Simulation summary

revPBE predicts that beta-Bi2Mo2O9 (remark: of the electrons alone, at long wavelengths) has a refractive index (RI) of 2.20 and a n_max − n_min of 0.0307.

optB86b-vdW gives the lead bismuth vanadium oxide Pb3BiV3O12 in Cc, monoclinic a heat of formation of -2.06 eV/atom.

vdW-DF-cx predicts that ytterbium hexaboride in Pm-3m, cubic has a magnetic moment per atom of 0.00 μ_B/atom.

BEEF-vdW predicts that lanthanum nickel carbide in Amm2, orthorhombic has an average volume per atom of 14.2 Å³ per atom.

vdW-DF-cx gives L21 Co2MnSn a m_spin(Co) of 0.99 Bohr magnetons and a m_spin(Mn) of 3.11 Bohr magnetons. In experiments on Co2MnSn (Fm-3m), the ordered moment is 0.75 μB (L2_1, for Co) and the ordered moment is 3.6 μB (L2_1, for Mn).

revPBE+D3 gives Na2Te in Fm-3m an average volume per atom of 30.4 Å³ per atom. As measured, it has a volume of 32.60 Å³/atom (diffraction).

revPBE gives L21-Ni2TiAl a m_spin(Ni) of 0.00 Bohr magnetons.

r2SCANh predicts that the rubidium tin bromide RbSn2Br5 in I4/mcm, tetragonal (on the r2SCAN+rVV10 structure) has a calculated min. direct gap of 3.33 eV. Experiment gives RbSn2Br5 (I4/mcm) an optical gap of 3.2 eV (powder, optical spectroscopy).

PBE+D3 predicts that Ni2ZrAl in Fm-3m has a magnetic moment per atom of 0.00 μ_B/atom.

HSEsol gives cubic La2O3 in Ia-3 a calculated min. direct gap of 5.01 eV. Measurements on La2O3 (C-form, Ia-3) find an optical gap of 5.6 eV (film, onset of strong absorption, UV absorption edge).

HSE06 predicts that wolframite indium tantalate has a calculated electronic band gap of 5.34 eV.

B3LYP gives lead hexaferrite in P63/mmc, hexagonal an average volume per atom of 11.1 Å³ per atom. Experimentally, PbFe12O19 (P63/mmc) has a volume of 10.44 Å³/atom (diffraction).